PBE+D3(BJ) predicts that rhombohedral Sb2Te3 (antimony tritelluride) in R-3m, No. 166 (-1% (0001) biaxial strain) has an average volume per atom of 31.2 Å³ per atom. As measured, unstrained Sb2Te3 (R-3m) has a volume of 31.97 Å³/atom (302 K, diffraction). MACE-MPA-0 (machine-learned potential) predicts that K3SbS4 in Cmc21 (+2% biaxial strain in the (001) plane) has an average volume per atom of 32.3 Å³ per atom. Experimentally, unstrained K3SbS4 (Cmc21) has a volume of 29.12 Å³/atom (diffraction). MACE-MPA-0 (machine-learned potential) predicts that trigonal Cu5W2Ti3 in P3m1, No. 156 (P = 10 GPa) has an average volume per atom of 13.7 Å³ per atom. SevenNet-0+D3(BJ) (machine-learned potential) predicts that rhombohedral In2Sb2SeTe5 in R3m, No. 160 has an average volume per atom of 29.8 Å³ per atom.